crystal  space group  case  experimental value  theory  result
rhombohedral CsRb₂TlAt₄(011̄5) surface  #166  -  -  r²SCAN+rVV10  surface energy 0.17 J/m²
ScIrS3  P21/c  -  -  r²SCAN+rVV10  net magnetic moment 0.00 μB per atom
Nb₂AlC MAX phase  -  -  superconducting temperature = 0.44 K (roughly)  anisotropic Eliashberg theory in r²SCAN  superconducting temperature by anisotropic Eliashberg theory in r2SCAN 0.2 K
LaMn2N3  Immm  -  -  r²SCAN  largest atomic moment 2.87 μB; magnetisation 0.00 T; size of the spin polarisation at Fermi level 0.00 %; lead of parallel spins over the best other order -218.7 meV per magnetic atom
monoclinic rhodium ruthenium telluride Rh₂RuTe₆  #12  -  -  r²SCAN+rVV10  formation energy -0.44 eV per atom
cubic ZrTi₂Ru intermetallic  #216  -  -  r²SCAN  net magnetic moment 0.69 μB per atom
orthorhombic calcium rhodium oxide CaRh₂O₄  #62  -  volume = 10.48 Å³/atom (diffraction)  the learned potential PET-MAD, at its own relaxed structure and not DFT's  volume in a learned potential, at its own relaxed structure 10.90 Å³ per atom; formation energy in a learned potential, at its own relaxed structures -1.655 eV per atom; energy above rivals in a learned potential, at its own relaxed structures 10 meV per atom
NbMn2  I4/mmm  (112) surface  -  r²SCAN+rVV10  surface energy 2.51 J/m²
triclinic CuMgMnPtSe₄  #2  -  -  r²SCAN+rVV10  density 6.88 g/cm³; energy above competing phases 181 meV/atom; cohesive energy 3.88 eV/atom; states at Fermi level 0.10 per eV per atom
orthorhombic tungsten tetraboride(110) surface  #71  -  -  r²SCAN  surface energy 2.13 J/m²
cubic V₃Tc₄Mn intermetallic  #229  -  -  r²SCAN+rVV10  calculated band gap 0.00 eV
orthorhombic MnFeAl₂ intermetallic  #47  -  -  r²SCAN  bulk modulus 115 GPa
tetragonal Ti₂VAl intermetallic  #131  -  -  r²SCAN  formation energy -0.21 eV per atom
tetragonal tantalum germanide Ta₁₃Ge₂  #84  no spin  -  r²SCAN  volume 17.7 Å³ per atom
AlB2-type MgB2  P6/mmm  -  volume = 9.68 Å³/atom (diffraction)  r²SCAN  volume 9.6 Å³ per atom
monoclinic Zn₄PF₅  #3  -  -  r²SCAN+rVV10  density 4.94 g/cm³; energy above competing phases 33 meV/atom; cohesive energy 3.47 eV/atom